## ordered YIn0.5Ga2.5 in I4/mmm, lattice fixed to that of Y2Al5In
DFT (PBE) results
remark: doubtful
density of states within about 0.2 eV of the Fermi level: 0.379 states/eV per atom

## Cd1 In2 Se2 Te2 in C2
DFT (PBE) results
formation energy: -0.48 eV per atom

## Sc2 Se1 Sn2 Te4 in Cm
DFT (PBEsol) results
computed smallest direct gap: 0.693 eV

## ordered ScIn0.5Ga0.5O3 in R3, uniaxial strain ε = +1.5% along [1-100]
PET-OMAD-S (machine-learned potential) results
energy relative to the unstrained cell: 1.483 meV/atom
uniaxial stress, positive in tension: 2.856 GPa

## ordered In0.75Ga0.25P in Pmmm
DFT (PBEsol) results
volume: 19.9 Å³ per atom

## Ba2 O6 Sc1 Ta1 in P4/mmm
DFT (PBE) results
hole mass (harmonic mean over directions): 1.579 m_e

## Al1 Bi2 Fe1 O6 in R3
rSCAN results
mean electron effective mass: 3.50 electron masses

## PbHF in F-43m
PET-OMat-S (machine-learned potential) results
remark: without LO-TO splitting
highest zone-center phonon frequency: 551 cm⁻¹

## Nb4VC2N3 in P-6m2, -1.5% uniaxial strain along [11-20]
DFT (PBEsol) results
volume: 10.4 Å³ per atom

## ordered Mg0.25Cd0.75Se in Amm2, uniaxial strain ε = +3% along [100]
revPBE results
mean electron effective mass: 0.10 electron masses

## Bi5 Sb3 Te12 in Pm
PBE0@PBE results
computed smallest direct gap: 1.726 eV

## La1 Nb1 O6 Sr1 Zn1 in F-43m
DFT (PBE) results
computed smallest direct gap: 2.672 eV

## Al1 La2 O6 Sc1 in P4/mmm
DFT (PBEsol) results
formation energy: -3.43 eV per atom

## ordered MoS1.75Se0.25 in P3m1
MACE-MPA-0+D3(BJ) (machine-learned potential) results
volume: 18.0 Å³ per atom

## Hg1 Pb2 Se3 in P-3m1
DFT-LDA results
remark: doubtful: the cell is unstable against strain in DFT
elastic constant C44: 10.70 GPa
Poisson's ratio (Hill average): 0.415
longitudinal speed of sound in a polycrystal: 2.926 km/s
transverse speed of sound in a polycrystal: 1.117 km/s
elastic Debye temperature: 128.3 K

## S4 Sn1 Ti1 in P2/m
DFT (PBE) results
density of states within about 0.2 eV of the Fermi level: 0.168 states/eV per atom

## ordered Ba0.5Sr0.5TiO3 in Fm-3m
SevenNet-0 (machine-learned potential) results
shear modulus (Hill average): 99.36 GPa
Young's modulus (Hill average): 247.7 GPa
elastic constant C11: 288.2 GPa
elastic constant C12: 100.1 GPa
elastic constant C44: 103.1 GPa
Poisson's ratio (Hill average): 0.246

## zinc-blende GaN, P = 1.5 GPa
DFT-LDA results
volume: 11.0 Å³ per atom
measured: GaN (P63mc) at ambient pressure: volume = 11.52 Å³/atom (diffraction)

## O4 Ti1 V1 in I-4m2, initial space group: Pmn21
vdW-DF-C09 results
remark: doubtful: it includes the strain energy of another functional's geometry
energy relative to the P21/c structure: 44.10 meV/atom

## delta′-Ti2N
DFT (PBEsol) results
density of states at the Fermi level: 0.403 states/eV per atom

## Ge2 Ni1 Ru1 in Pmc21, +1.2% (001) biaxial strain
DFT (PBEsol) results
volume: 14.0 Å³ per atom

## As1 Au1 Ca2 in Fm-3m
r2SCAN meta-GGA results
volume: 23.6 Å³ per atom

## Br3 Cs1 Ge1 in Pm-3m, lattice fixed to that of CsSnBr3
DFT (PBE) results
mean electron effective mass: 0.21 electron masses

## C1 N7 Nb8 in C2/m
LDA (VWN) results
computed band gap: 0.00 eV